Compound	Symmetry	System	experiment	Theory	Remark	Result
Au2ZnSnTe4	I-42m, tetragonal	-	-	DFT (PBEsol)	-	DOS(EF) 0.204 states/eV per atom
TlPb	R-3m, rhombohedral	-	-	SCAN	-	DOS(EF) 0.450 states/eV per atom; mean Fermi speed 11.67 10⁵ m/s
Cu5CoSn2	Pmm2, orthorhombic	pressure: 10 GPa	-	DFT (PBE)	-	DOS(EF) 0.492 states/eV per atom
Ta6BSi2	P-62m	-	-	DFT (r2SCAN)	-	DOS(EF) 0.891 states/eV per atom
Mn4N	Pm-3m, cubic	(111)-plane biaxial strain: -2.4%	unstrained Mn4N (perovskite type, Pm-3m): ordered moment 3.85 μB (for Mn, Mn(e) site, antiparallel to Mn(f))	DFT (PBE)	doubtful	DOS(EF) 0.954 states/eV per atom; spin polarization near the Fermi level 62.60 %; largest atomic spin magnetic moment 2.995 μB
Cu3CoNi2P3	Amm2, orthorhombic	biaxially strained by -1.5% in the (010) plane, cell otherwise fixed	-	MS2	-	DOS(EF) 0.497 states/eV per atom
TlInAsBr	Fmmm, orthorhombic	(100)-plane biaxial strain: -2%	-	rVV10	-	DOS(EF) 0.286 states/eV per atom
VW	Cmmm, orthorhombic	-	-	DFT (r2SCAN)	-	DOS(EF) 0.902 states/eV per atom; mean Fermi speed 4.996 10⁵ m/s
Hg3S2Se	P-3m1	-	-	RPBE	doubtful	DOS(EF) 0.443 states/eV per atom
Ta2NbSi6	C222, orthorhombic	biaxially strained by -1.5% in the (001) plane, cell otherwise fixed	-	DFT (PBE)	-	DOS(EF) 0.364 states/eV per atom; energy relative to the unstrained structure 9.559 meV per atom; average in-plane stress (tensile positive) -7.091 GPa
Ni	I4/mmm, tetragonal	-	Ni (Fm-3m): ordered moment 0.62 μB (for Ni, neutron scattering)	DFT (LDA)	-	DOS(EF) 1.432 states/eV per atom; mean Fermi speed 3.225 10⁵ m/s; spin polarization near the Fermi level -60.85 %; largest atomic spin magnetic moment 0.561 μB
Mg7La	P4/mmm	-2% biaxial strain in the (001) plane	-	DFT (PBEsol)	doubtful	DOS(EF) 0.536 states/eV per atom
SiTi	Fm-3m, cubic	(001)-plane biaxial strain: -1.5%	-	DFT (PBEsol)	-	DOS(EF) 0.283 states/eV per atom; mean Fermi speed 3.162 10⁵ m/s; average in-plane stress (tensile positive) -4.978 GPa
MgCoO2	R-3m, rhombohedral	-	-	DFT (PBEsol)	-	DOS(EF) 0.678 states/eV per atom; mean Fermi speed 1.430 10⁵ m/s; spin polarization near the Fermi level -100 %; largest atomic spin magnetic moment 2.501 μB
L12 MnNi3	-	-	ordered moment 3.18 μB (powder, for Mn, ordered, W = 0.905, neutron diffraction)	DFT (PBE)	-	DOS(EF) 0.931 states/eV per atom; mean Fermi speed 2.576 10⁵ m/s; spin polarization near the Fermi level 3.89 %; largest atomic spin magnetic moment 3.017 μB
MnP-type NiSi	Pnma	-	-	DFT (PBEsol)	-	DOS(EF) 0.234 states/eV per atom